Crystal; Space group; Case; measured; Functional; Remark; Result
Zn3HgS4; P3m1, #156; biaxially strained by -1.5% in the (0001) plane; -; GGA-PBE; -; "unit-cell parameter a 3.870 Å; unit-cell parameter c 13.14 Å; ρ_calc 5.115 g cm⁻³; ⟨d_NN⟩ 2.373 Å; shortest bond length from S to its first coordination sphere 2.341 Å; first-shell S bond distance (max.) 2.538 Å"
GaAlO3; R32; -3.6% biaxial strain in the (10-10) plane, other dimensions held; -; GGA-PBE; -; "⟨d_NN⟩ 1.859 Å; shortest bond length from Ga to its first coordination sphere 1.880 Å; first-shell Ga bond distance (max.) 2.087 Å"
ZrCo2Si2; I4/mmm, #139; -0.75% axial strain in the [110] direction; -; GGA-PBEsol; -; average transverse strain 0.168 %
RbKCoO2; P212121; -; -; r²SCAN; -; net magnetic moment μ 0.00 μB/atom
AlIn3Sc2N6; Fmmm, #69; -; -; r²SCAN; -; average electron effective mass 0.16 m_e
TiCrS4; Cmmm, #65; -; -; GGA-PBE; -; ΔE_f -0.80 eV per atom
ZrS2; P42/nmc, #137; -; ZrS2 (trigonal, P-3m1): formation enthalpy -569 kJ/mol; PBE+D3(BJ); -; ΔE_f -1.49 eV per atom
Al5PtW2; P4/mmm, #123; lattice fixed to that of W2NiAl5; -; GGA-PBEsol; -; "⟨d_NN⟩ 2.646 Å; Pt-site bond length averaged over the 12 nearest neighbours 2.705 Å"
MgZn3O4; P3m1; -; -; GGA-PBEsol; -; "unit-cell parameter a 3.251 Å; unit-cell parameter c 20.73 Å; ρ_calc 4.978 g cm⁻³; ⟨d_NN⟩ 1.973 Å; shortest bond length from O to its first coordination sphere 1.962 Å; first-shell O bond distance (max.) 1.986 Å"
Pt3Sn; Pm-3m, #221; lattice fixed to that of VPt3; -; r²SCAN+rVV10; -; near-Fermi-level density of states (DOS, window half-width ≈ 0.2 eV) 0.262 states/eV per atom
SiGe; P63/mmc, #194; -; -; WC; -; V/N 17.8 Å³/atom
AsTaO4; Cmmm, #65; -; -; GGA-PBE; doubtful; calculated energy gap 1.08 eV
ZnCoO2; R-3m, #166; initially R-3m; -; PBE+U; not the ground state; net magnetic moment μ 0.75 μB/atom
SnCdSc2O6; P-6m2, #187; -; -; MACE-MPA-0+D3(BJ) (machine-learned potential); -; V/N 13.3 Å³/atom
SnTi5N6; C2/m, #12; biaxially strained by +3% in the (001) plane; -; GGA-PBE; -; "unit-cell parameter a 16.34 Å; unit cell dimension b 3.141 Å; unit-cell parameter c 5.310 Å; ρ_calc 5.758 g cm⁻³; ⟨d_NN⟩ 2.156 Å; shortest bond length from Ti to its first coordination sphere 2.109 Å"
Nb4TaN5; P-6m2, #187; -; -; PET-OMat-S (machine-learned potential); -; V/N 11.1 Å³/atom
MoWS2Se2; Cm, #8; [010]–[001] shear strain: +1.2%; MoWS2Se2 (alloy, P63/mmc): optical gap 1.74 eV (nanostructure, UV-Vis absorbance); PBE0@PBE; -; calculated smallest direct gap 2.534 eV
Sn2HfTiO6; Amm2; -; -; LDA+U; -; V/N 13.0 Å³/atom
In2PSb; P3m1; -; -; GGA-PBE; -; "ρ_calc 5.077 g cm⁻³; ⟨d_NN⟩ 2.661 Å; unit-cell parameter a 4.438 Å; unit-cell parameter c 7.331 Å; In-site bond length averaged over the 4 nearest neighbours 2.732 Å"
double perovskite AgRb2SbCl6; -; -; -; GGA-PBEsol; -; average electron effective mass 0.35 m_e
fluorite-type SiO2; Fm-3m, #225; -; SiO2 (low quartz (α-quartz), P3121): formation enthalpy -910.9 kJ/mol (298 K); GGA-PBEsol; -; ΔE_f -1.73 eV per atom
YLaO3; P3m1, #156; -; -; HSE; -; calculated smallest direct gap 5.997 eV
rock-salt GeSe; Fm-3m; -; GeSe (Pnma): volume 22.57 Å³/atom (diffraction); GGA-PBE; -; V/N 22.9 Å³/atom
V2PBr; Amm2; -; -; LDA; doubtful: it includes the strain energy of another functional's geometry; ΔE_f -0.40 eV per atom
Pd6GeSi2; P-62m, #189; -; -; LDA; -; V/N 13.9 Å³/atom
IrCo2Si6; P-3m1, #164; -; -; r²SCAN; -; near-Fermi-level density of states (DOS, window half-width ≈ 0.2 eV) 0.285 states/eV per atom
ZrHfC2; R-3m, #166; biaxially strained by -1.2% in the (0001) plane; -; GGA-PBE; -; near-Fermi-level density of states (DOS, window half-width ≈ 0.2 eV) 0.143 states/eV per atom
TiHf2ZrSe8; C222, #21; -; -; GGA-PBE; -; near-Fermi-level density of states (DOS, window half-width ≈ 0.4 eV) 0.223 states/eV per atom
WNbTe4; P-6m2, #187; -; -; vdW-DF; -; bulk modulus K 33 GPa
MgPbS2; Pmmn; +1% uniaxial strain along [100]; -; LDA; -; calculated energy gap 1.11 eV
Pt5Ba; P6/mmm, #191; biaxially strained by -1.5% in the (0001) plane; -; GGA-PBE; -; V/N 19.5 Å³/atom
GaS; -; freestanding sheet, lattice fixed to that of GaSe; -; GGA-PBEsol; -; calculated smallest direct gap 1.687 eV